Computed values

PET-MAD-S 1.6+D3(BJ) (machine-learned potential) run on HgZn₄Te₅ [I-4m2, tetragonal] finished: single-crystal elastic constant C44 = 29.09 GPa, Voigt-Reuss-Hill Poisson ratio ν_VRH = 0.307, vL (polycrystal) = 3.497 km/s, polycrystalline transverse sound velocity = 1.844 km/s, Debye temperature from elastic constants = 199.2 K
PET-MAD-S 1.6 (machine-learned potential) run on SrPdAuSi₂ [I-4m2, tetragonal] finished: single-crystal elastic constant C44 = 57.65 GPa, Voigt-Reuss-Hill Poisson ratio ν_VRH = 0.289, vL (polycrystal) = 4.372 km/s, polycrystalline transverse sound velocity = 2.383 km/s, Debye temperature from elastic constants = 296.1 K
SevenNet-l3i5 (machine-learned potential) run on Ba2SrAlO [P4/mmm] finished: single-crystal elastic constant C44 = 17.90 GPa, Voigt-Reuss-Hill Poisson ratio ν_VRH = 0.277, vL (polycrystal) = 3.487 km/s, polycrystalline transverse sound velocity = 1.938 km/s, Debye temperature from elastic constants = 202.4 K
r2SCAN run on half-Heusler MnPtSn [F-43m, cubic] finished: single-crystal elastic constant C44 = 34.98 GPa, maximum atom-resolved spin moment = 4.133 Bohr magnetons, Voigt-Reuss-Hill Poisson ratio ν_VRH = 0.377, vL (polycrystal) = 3.948 km/s, polycrystalline transverse sound velocity = 1.756 km/s, Debye temperature from elastic constants = 217.7 K; vs expt.: ordered moment = 3.52 μB (cubic half-Heusler, for Mn, 2 K, powder neutron diffraction)
MACE-MPA-0 (machine-learned potential) run on FeCo₃Ni₃ [P6₃/m, hexagonal] finished: single-crystal elastic constant C44 = 74.00 GPa, Voigt-Reuss-Hill Poisson ratio ν_VRH = 0.299, vL (polycrystal) = 6.052 km/s, polycrystalline transverse sound velocity = 3.240 km/s, Debye temperature from elastic constants = 483.2 K
r2SCAN run on K₂Na₂SeTe [P4mm, tetragonal] finished: single-crystal elastic constant C44 = 10.69 GPa, Voigt-Reuss-Hill Poisson ratio ν_VRH = 0.264, vL (polycrystal) = 3.523 km/s, polycrystalline transverse sound velocity = 1.995 km/s, Debye temperature from elastic constants = 208.6 K
EAM (force field) run on Co₇NiCu₄ [P3m1, trigonal] finished: single-crystal elastic constant C44 = 52.20 GPa, Voigt-Reuss-Hill Poisson ratio ν_VRH = 0.321
PET-OMat-S (machine-learned potential) run on Pd₃Se₂ [R32, rhombohedral] finished: single-crystal elastic constant C44 = 27.01 GPa, Voigt-Reuss-Hill Poisson ratio ν_VRH = 0.364, vL (polycrystal) = 3.928 km/s, polycrystalline transverse sound velocity = 1.818 km/s, Debye temperature from elastic constants = 227.1 K
EAM (force field) run on Pt₂Ni₃Cu [P4/mmm, tetragonal] finished: single-crystal elastic constant C44 = 90.31 GPa, Voigt-Reuss-Hill Poisson ratio ν_VRH = 0.356, vL (polycrystal) = 4.182 km/s, polycrystalline transverse sound velocity = 1.978 km/s, Debye temperature from elastic constants = 288.6 K
PBEsol run on ZrCoNiSn [F-43m, cubic] finished: single-crystal elastic constant C44 = 65.30 GPa, Voigt-Reuss-Hill Poisson ratio ν_VRH = 0.367, vL (polycrystal) = 5.132 km/s, polycrystalline transverse sound velocity = 2.355 km/s, Debye temperature from elastic constants = 320.8 K
MACE-MPA-0 (machine-learned potential) run on CdAl₄As₄Se [R3m, rhombohedral] finished: single-crystal elastic constant C44 = 24.12 GPa, Voigt-Reuss-Hill Poisson ratio ν_VRH = 0.325, vL (polycrystal) = 5.196 km/s, polycrystalline transverse sound velocity = 2.644 km/s, Debye temperature from elastic constants = 304.1 K
PET-OMat-S (machine-learned potential) run on Mn₂Fe₂Co₃ [I4/mmm, tetragonal] finished: single-crystal elastic constant C44 = 122.1 GPa, Voigt-Reuss-Hill Poisson ratio ν_VRH = 0.310, vL (polycrystal) = 5.670 km/s, polycrystalline transverse sound velocity = 2.976 km/s, Debye temperature from elastic constants = 441.9 K
PET-MAD-S 1.6 (machine-learned potential) run on Rb2WClBr5 [I4mm] finished: single-crystal elastic constant C44 = 10.61 GPa, Voigt-Reuss-Hill Poisson ratio ν_VRH = 0.284, vL (polycrystal) = 2.235 km/s, polycrystalline transverse sound velocity = 1.228 km/s, Debye temperature from elastic constants = 129.5 K
PET-MAD-S 1.6 (machine-learned potential) run on TiTa₂V₃C₃ [P3m1, trigonal] finished: single-crystal elastic constant C44 = 33.00 GPa, Voigt-Reuss-Hill Poisson ratio ν_VRH = 0.339
r2SCAN run on CsHBr₂ [I4/mcm, tetragonal] finished: single-crystal elastic constant C44 = 4.79 GPa, Voigt-Reuss-Hill Poisson ratio ν_VRH = 0.307, vL (polycrystal) = 2.251 km/s, polycrystalline transverse sound velocity = 1.188 km/s, Debye temperature from elastic constants = 120.9 K
r2SCAN run on Fe₃SnGe [R-3m, rhombohedral] (remark: doubtful) finished: single-crystal elastic constant C44 = 32.79 GPa, Voigt-Reuss-Hill Poisson ratio ν_VRH = 0.288, vL (polycrystal) = 4.659 km/s, polycrystalline transverse sound velocity = 2.542 km/s, Debye temperature from elastic constants = 340.2 K
EAM (force field) run on Ta2AgAl3 [P63/mmc] (remark: doubtful: it relaxed to a cell whose proportions differ from the given one's by over 8%) finished: single-crystal elastic constant C44 = 18.82 GPa, Voigt-Reuss-Hill Poisson ratio ν_VRH = 0.401, vL (polycrystal) = 4.262 km/s, polycrystalline transverse sound velocity = 1.732 km/s, Debye temperature from elastic constants = 226.1 K
PET-OMat-S (machine-learned potential) run on Co₃Ag₃Cu [R3m, rhombohedral] finished: single-crystal elastic constant C44 = 32.82 GPa, Voigt-Reuss-Hill Poisson ratio ν_VRH = 0.350, vL (polycrystal) = 4.383 km/s, polycrystalline transverse sound velocity = 2.108 km/s, Debye temperature from elastic constants = 292.1 K
PET-OMat-S (machine-learned potential) run on Zr₂Ni₃Sn₂ [R3m, rhombohedral] finished: single-crystal elastic constant C44 = 55.52 GPa, Voigt-Reuss-Hill Poisson ratio ν_VRH = 0.317, vL (polycrystal) = 4.978 km/s, polycrystalline transverse sound velocity = 2.579 km/s, Debye temperature from elastic constants = 332.5 K
PET-OMAD-S (machine-learned potential) run on Na₂Nb₂Se₃S [P3m1, trigonal] finished: single-crystal elastic constant C44 = 37.07 GPa, Voigt-Reuss-Hill Poisson ratio ν_VRH = 0.249, vL (polycrystal) = 4.752 km/s, polycrystalline transverse sound velocity = 2.747 km/s, Debye temperature from elastic constants = 338.0 K
PET-OMat-S+D3(BJ) (machine-learned potential) run on Cd₄ZnS₅ [R3m, rhombohedral] finished: single-crystal elastic constant C44 = 15.26 GPa, Voigt-Reuss-Hill Poisson ratio ν_VRH = 0.365, vL (polycrystal) = 4.260 km/s, polycrystalline transverse sound velocity = 1.961 km/s, Debye temperature from elastic constants = 228.1 K
PET-OMAD-S (machine-learned potential) run on LiSrBi [P4/nmm, tetragonal] finished: single-crystal elastic constant C44 = 22.01 GPa, Voigt-Reuss-Hill Poisson ratio ν_VRH = 0.219, vL (polycrystal) = 3.175 km/s, polycrystalline transverse sound velocity = 1.905 km/s, Debye temperature from elastic constants = 205.5 K
PET-OMat-S (machine-learned potential) run on Ti₅Pd [P4/mmm, tetragonal] finished: single-crystal elastic constant C44 = 69.94 GPa, Voigt-Reuss-Hill Poisson ratio ν_VRH = 0.328, vL (polycrystal) = 5.509 km/s, polycrystalline transverse sound velocity = 2.788 km/s, Debye temperature from elastic constants = 363.7 K
LDA run on HfZr₂S₆ [P-31m, trigonal] finished: single-crystal elastic constant C44 = 17.51 GPa, Voigt-Reuss-Hill Poisson ratio ν_VRH = 0.212
PET-OMat-S (machine-learned potential) run on Sc₆AgTe₂ [P-62m, hexagonal] finished: single-crystal elastic constant C44 = 49.36 GPa, Voigt-Reuss-Hill Poisson ratio ν_VRH = 0.295, vL (polycrystal) = 4.746 km/s, polycrystalline transverse sound velocity = 2.557 km/s, Debye temperature from elastic constants = 299.4 K
PET-OMat-S (machine-learned potential) run on Pb₄SSe₂Te [R3m, rhombohedral] finished: single-crystal elastic constant C44 = 34.86 GPa, Voigt-Reuss-Hill Poisson ratio ν_VRH = 0.282, vL (polycrystal) = 3.034 km/s, polycrystalline transverse sound velocity = 1.672 km/s, Debye temperature from elastic constants = 177.5 K
PET-MAD-S 1.6 (machine-learned potential) run on Zr₈Cu [I4/mmm, tetragonal] (remark: doubtful: it relaxed to a cell whose proportions differ from the given one's by over 8%) finished: single-crystal elastic constant C44 = 34.98 GPa, Voigt-Reuss-Hill Poisson ratio ν_VRH = 0.375, vL (polycrystal) = 4.059 km/s, polycrystalline transverse sound velocity = 1.815 km/s, Debye temperature from elastic constants = 218.5 K
MACE-MPA-0 (machine-learned potential) run on La5Ga4Al [P4/mmm] finished: single-crystal elastic constant C44 = 36.69 GPa, Voigt-Reuss-Hill Poisson ratio ν_VRH = 0.302, vL (polycrystal) = 3.644 km/s, polycrystalline transverse sound velocity = 1.942 km/s, Debye temperature from elastic constants = 215.7 K
PET-MAD-S 1.6 (machine-learned potential) run on MgBeSnPbAs₄ [I-4, tetragonal] finished: single-crystal elastic constant C44 = 37.17 GPa, maximum zone-centre vibrational frequency of the computational cell = 474.1 1/cm, alloy formation enthalpy from the I-4 parent compounds MgBeSn₂As₄ and MgBePb₂As₄ = 10.18 meV atom⁻¹, Voigt-Reuss-Hill Poisson ratio ν_VRH = 0.281, vL (polycrystal) = 4.154 km/s, polycrystalline transverse sound velocity = 2.294 km/s
PET-OMat-S (machine-learned potential) run on BaPt3 [R-3m] finished: single-crystal elastic constant C44 = 2.09 GPa, Voigt-Reuss-Hill Poisson ratio ν_VRH = 0.348
PBEsol run on RbBaRhF6 [F-43m] finished: single-crystal elastic constant C44 = 16.77 GPa, Voigt-Reuss-Hill Poisson ratio ν_VRH = 0.300
PET-MAD-S 1.6 (machine-learned potential) run on ZrNb₄VIr₂ [P-4m2, tetragonal] finished: single-crystal elastic constant C44 = 54.30 GPa, maximum zone-centre vibrational frequency of the computational cell = 292.3 1/cm, alloy formation enthalpy from the P-4m2 parent compounds ZrNb₅Ir₂ and ZrV₅Ir₂ = 16.03 meV atom⁻¹, Voigt-Reuss-Hill Poisson ratio ν_VRH = 0.327, vL (polycrystal) = 4.925 km/s, polycrystalline transverse sound velocity = 2.499 km/s